{"formula": "matlockite-type bismuth oxide bromide", "xc": "revTPSS", "remark": "it relaxed far from the starting structure", "volume [Å³ per atom]": 26, "measured": "volume 20.64 Å³/atom (diffraction)"}
{"formula": "PtGd", "sg": "Pnma, orthorhombic", "xc": "PBE+D3", "volume [Å³ per atom]": 22, "measured": "volume 22.25 Å³/atom (diffraction)"}
{"formula": "KOs2O6", "sg": "Fd-3m", "xc": "rev-vdW-DF2", "volume [Å³ per atom]": 14, "measured": "volume 14.25 Å³/atom (diffraction)"}
{"formula": "Tl2TeBr6", "sg": "P4/mnc", "xc": "MS2", "volume [Å³ per atom]": 34, "measured": "volume 33.10 Å³/atom (diffraction)"}